Benchmark for half-Heusler YPdSb

Lattice thermal conductivity at 300 K. Calculations give 7.14 W/(m K) with Boltzmann equation in r2SCAN, 7.057 W/(m K) with r2SCAN, 9.636 W/(m K) with PET-OMAD-S+D3(BJ) (machine-learned potential) and 8.276 W/(m K) with PBEsol. Measurements give 2.4 W/(m K) (thermal conductivity, 300 K, lattice part).

Lattice constant a. Calculations give 6.577 Å with r2SCAN and 6.604 Å with PBE. Measurements give 6.497 Å (MgAgAs type (half-Heusler)).